First-principles data

Q: What does PBEsol give for potassium orthostannate (P-1)?
A: The calculated direct gap E_g,dir is 2.502 eV.

Q: What does PET-MAD-S 1.6 (machine-learned potential) give for Li2SrGeS4 (I-42m) (-1.6% biaxial strain in the (001) plane)?
A: The cell volume per atom is 20.8 Å³ per atom.
In experiments on unstrained Li2SrGeS4 (I-42m), the volume is 20.73 Å³/atom (293 K, diffraction).

Q: What does SevenNet-l3i5 (machine-learned potential) give for LuYZrTa (Pmm2) (-1.5% biaxial strain in the (001) plane)?
A: The strain energy is 4.501 meV/atom and the mean in-plane stress σ_∥ (positive = tensile) is -1.938 GPa.

Q: What does PBE give for Mg6ZnS7 (R-3m) (-2.25% biaxial strain in the (0001) plane) (remark: doubtful)?
A: The orientationally averaged effective hole mass (harmonic average) is 0.923 m_e.

Task: estimate the revPBE result for muriate of potash.
Answer: Voigt–Reuss–Hill shear modulus 7.99 GPa, E_Hill 19.93 GPa, single-crystal elastic constant C11 27.30 GPa, single-crystal elastic constant C12 6.02 GPa and single-crystal elastic constant C44 6.59 GPa
When it is measured, the shear modulus is 9.59 GPa (rock salt, single crystal, 298 K, Hill average of single-crystal elastic constants, ultrasonic pulse), the Young's modulus is 23 GPa (polycrystal, 298 K), the C11 is 39.8 GPa (rock-salt, single crystal, 293 K), the C12 is 6.9 GPa (cubic, single crystal, 298 K, adiabatic) and the C44 is 6.27 GPa (sylvite, single crystal, 298 K).

Task: estimate the r²SCAN result for TiV4Si3 (I4/mcm) (+3% biaxial strain in the (001) plane).
Answer: cell volume per atom 13.8 Å³ per atom

Task: estimate the PBE+D3(BJ) result for TaTe2 (R-3m).
Answer: near-Fermi-level density of states (DOS, window half-width ≈ 0.2 eV) 0.639 states/eV per atom and average Fermi velocity 5.024 10⁵ m/s

Q: What does PBEsol give for PbTiO2S (Pmm2) (at 9 GPa)?
A: The cell volume per atom is 14.3 Å³ per atom.

Task: estimate the LDA result for a nanosheet of InGaSSe (+1% biaxial strain in its plane) (remark: doubtful).
Answer: conduction band minimum below the vacuum level 4.79 eV

Task: estimate the SevenNet-l3i5 (machine-learned potential) result for ScGaAlN3 (Cmcm).
Answer: cell volume per atom 10.1 Å³ per atom

Task: estimate the PBE+D3 result for ordered CGe0.5Si0.5 (C2/m).
Answer: near-Fermi-level density of states (DOS, window half-width ≈ 0.2 eV) 0.154 states/eV per atom

Q: What does PBE0@PBE give for ordered AlSe0.75S0.25 (P3m1) (+1.5% biaxial strain in the (0001) plane)?
A: The calculated E_gap is 2.50 eV.

Task: estimate the LAK result for ordered AlAs0.75Sb0.25 (Pmm2).
Answer: Voigt–Reuss–Hill shear modulus 43.78 GPa and E_Hill 107.7 GPa

Q: What does PET-MAD-S 1.6 (machine-learned potential) give for GaInAsBi (R3m)?
A: The lowest optical phonon frequency at Γ (imaginary shown as negative) is 41.76 cm⁻¹.

Task: estimate the PBE result for Fe2Co2N (P4/mmm) (-0.8% biaxial strain in the (001) plane).
Answer: unit cell dimension a 3.756 Å, lattice constant c 3.703 Å, crystal density 7.741 g/cc, avg. NN distance r_NN 2.019 Å, shortest N–X distance (X in the first shell) 1.852 Å and distance from N to its farthest first-shell neighbor 1.878 Å

Q: What does r²SCAN give for Ba2MnInF9 (P2_1)?
A: The max. atomic spin moment m_s is 4.600 μB.